## mercurous azide (HgN3) (space group No. 14), at 1.5 gigapascals
HSE06+D3 results
cell parameter a: 3.569 Å
lattice parameter b: 12.43 Å
c-axis lattice parameter: 6.199 Å
D_calc: 6.258 g/cm^3
mean nearest-neighbour (NN) spacing: 1.416 Å
smallest first-neighbour distance of mercury: 2.173 Å
experiment: HgN3 (P21/c): a = 3.579 Å (diffraction, on the paper's own axes)

## tin selenide (SnSe), 2D slab
PBEsol results
cell parameter a: 4.238 Å
lattice parameter b: 4.243 Å
mean nearest-neighbour (NN) spacing: 2.686 Å
thickness t measured between outermost atomic centres: 2.705 Å
smallest first-neighbour distance of selenium: 2.686 Å
d_max from Se to its first coordination shell: 3.046 Å

## bismuth (Bi) (space group No. 62)
PBEsol results
cell parameter a: 6.376 Å
lattice parameter b: 4.596 Å
c-axis lattice parameter: 4.536 Å
D_calc: 10.44 g/cm^3
mean nearest-neighbour (NN) spacing: 3.212 Å
smallest first-neighbour distance of bismuth: 3.212 Å
experiment: Bi (native bismuth, R-3m): density 9.8 g/cm³

## Sb2S7 (space group No. 2)
r2SCAN+D3(BJ) results
cell parameter a: 6.637 Å
lattice parameter b: 6.659 Å
c-axis lattice parameter: 10.87 Å
D_calc: 3.281 g/cm^3
mean nearest-neighbour (NN) spacing: 2.253 Å
smallest first-neighbour distance of antimony: 2.358 Å

## spinel In2NiO4, FM
r2SCAN results
cell parameter a: 8.919 Å
D_calc: 6.596 g/cm^3
mean nearest-neighbour (NN) spacing: 2.056 Å

## MoW2Se6 (space group No. 187), at 1.5 gigapascals
r2SCAN+D3(BJ) results
cell parameter a: 3.283 Å
c-axis lattice parameter: 19.72 Å
D_calc: 8.459 g/cm^3
mean nearest-neighbour (NN) spacing: 2.523 Å
smallest first-neighbour distance of molybdenum: 2.519 Å
d_max from Mo to its first coordination shell: 2.519 Å

## UO2Br (space group Cmcm), +1.6% uniaxial strain along [100]
rVV10 results
cell parameter a: 4.236 Å
lattice parameter b: 20.10 Å
c-axis lattice parameter: 4.018 Å
D_calc: 6.794 g/cm^3
mean nearest-neighbour (NN) spacing: 2.350 Å
smallest first-neighbour distance of bromine: 2.980 Å
experiment: UO2Br (Cmcm): a = 4.106, b = 20.2, c = 3.98 Å (diffraction, on the paper's own axes)

## Al2MnGe (space group No. 63), -3% biaxial strain parallel to (010)
PBEsol results
cell parameter a: 3.709 Å
lattice parameter b: 7.923 Å
c-axis lattice parameter: 7.644 Å
D_calc: 5.367 g/cm^3
mean nearest-neighbour (NN) spacing: 2.435 Å
smallest first-neighbour distance of aluminum: 2.480 Å

## W2CoIr (space group Pmma), -2.25% biaxial strain in the (010) plane
r2SCAN results
cell parameter a: 4.295 Å
lattice parameter b: 10.97 Å
c-axis lattice parameter: 4.619 Å
D_calc: 18.88 g/cm^3
mean nearest-neighbour (NN) spacing: 2.625 Å
smallest first-neighbour distance of cobalt: 2.597 Å

## C6H6N4O2 (space group P-1), +1% biaxial strain in the (100) plane
r2SCAN+D3(BJ) results
cell parameter a: 4.964 Å
lattice parameter b: 7.096 Å
c-axis lattice parameter: 10.02 Å
D_calc: 1.684 g/cm^3
mean nearest-neighbour (NN) spacing: 1.151 Å
smallest first-neighbour distance of nitrogen: 1.012 Å
experiment: C6H6N4O2 (P-1): a = 5.025, b = 7.098, c = 10.12 Å (single crystal, 153 K, single-crystal diffraction, on the paper's own axes)

## CTAS (Ca3Al3Si2TaO14)
HSE06 results
cell parameter a: 8.040 Å
c-axis lattice parameter: 4.916 Å
D_calc: 3.996 g/cm^3
mean nearest-neighbour (NN) spacing: 1.791 Å
experiment: density 4.04 g/cm³ (langasite type, single crystal, 298 K)

## monoclinic barium bismuthate (space group No. 12), -1.5% [001] uniaxial strain
HSE06 results
cell parameter a: 10.58 Å
lattice parameter b: 6.175 Å
c-axis lattice parameter: 6.090 Å
D_calc: 8.014 g/cm^3
mean nearest-neighbour (NN) spacing: 2.236 Å
smallest first-neighbour distance of oxygen: 2.101 Å
experiment: BaBiO3 (perovskite, C2/m): a = 4.354 Å (pseudo-cubic cell parameter of monoclinic crystal, powder x-ray diffraction, on the paper's own axes); unstrained BaBiO3 (orthorhombic): density 7.88 g/cm³

## CH3Cl (space group No. 14), at 2 gigapascals
rVV10 results
cell parameter a: 3.693 Å
lattice parameter b: 8.470 Å
c-axis lattice parameter: 6.736 Å
D_calc: 1.633 g/cm^3
mean nearest-neighbour (NN) spacing: 1.234 Å
smallest first-neighbour distance of chlorine: 1.806 Å

## Nb2Sn3SSe9 (space group P3m1), +1.5% biaxial strain in the (0001) plane
r2SCAN+rVV10 results
cell parameter a: 3.746 Å
c-axis lattice parameter: 30.57 Å
D_calc: 5.744 g/cm^3
mean nearest-neighbour (NN) spacing: 2.665 Å
smallest first-neighbour distance of niobium: 2.652 Å
d_max from Nb to its first coordination shell: 2.653 Å

## TaSiC2 (space group No. 25)
r2SCAN results
cell parameter a: 2.587 Å
lattice parameter b: 2.897 Å
c-axis lattice parameter: 6.181 Å
D_calc: 8.352 g/cm^3
mean nearest-neighbour (NN) spacing: 1.823 Å

## C2H5N7O4 (space group No. 14), at 1 gigapascals
r2SCAN+D3(BJ) results
cell parameter a: 7.706 Å
lattice parameter b: 9.776 Å
c-axis lattice parameter: 8.380 Å
D_calc: 2.011 g/cm^3
mean nearest-neighbour (NN) spacing: 1.179 Å
smallest first-neighbour distance of nitrogen: 1.023 Å